Computed values

| Crystal | Space group | System | Method | Result | measured |
|---|---|---|---|---|---|
| rhombohedral NaPd2O3 | R-3m | - | MACE-MPA-0 (machine-learned potential) | bulk modulus B0 50 GPa | - |
| monoclinic ZrTaSi2 | P21/m | - | DFT (r2SCAN) | DOS within ~0.2 eV of EF 0.425 states/eV per atom | - |
| Al4SeS3 | P3m1 | - | PBE+D3(BJ) | softest optical mode frequency at q = 0 (negative if unstable) 26.19 cm-1; orientationally averaged electronic relative permittivity εr,∞ 6.179; n_avg (long-wavelength limit, mean over directions) 2.486; double refraction (ne − no) -0.340 | - |
| LiZrNbAu | Pmm2 | - | DFT (PBE) | bulk modulus B0 107 GPa | - |
| MgHg2ZnO4 | Pmmm | - | DFT (r2SCAN) | longest Mg–neighbour distance in the first coordination sphere 2.313 Å | - |
| W2MoS5Se | - | sheet, +0.5% uniaxial strain along a shortest lattice vector | DFT (PBEsol) | calculated band gap Eg 1.73 eV | - |
| Mo3ReTe8 | Pmm2 | - | rVV10 | cell volume per atom 26.5 Å³ per atom | - |
| orthorhombic LaCrGa4 | Pmma | - | DFT (PBE) | magnetization M 0.39 Bohr magnetons per atom | - |
| Cu2SO4 | - | sheet | HSE03 | calculated band gap Eg 3.45 eV | - |
| monoclinic AuTeI | P21/c | +1.5% biaxial strain in the (010) plane | PBE+D3(BJ) | a-axis lattice constant 7.149 Å; unit cell dimension b 7.422 Å; lattice parameter c 7.533 Å; mass per unit volume 7.790 g/cm3; average nearest-neighbour interatomic distance 2.683 Å; distance from tellurium to the closest atom in its first coordination shell 2.670 Å | AuTeI (P21/c): a = 7.313, b = 7.624, c = 7.255 Å (crystal structure determination, on the paper's own axes) |
| PdSn | R-3m | - | PET-OMat-S (machine-learned potential) | enthalpy of formation -0.36 eV per atom | - |
| Zn3PAs | Cmme | at 8 GPa | PET-OMAD-S (machine-learned potential) | cell volume per atom 17.2 Å³ per atom | - |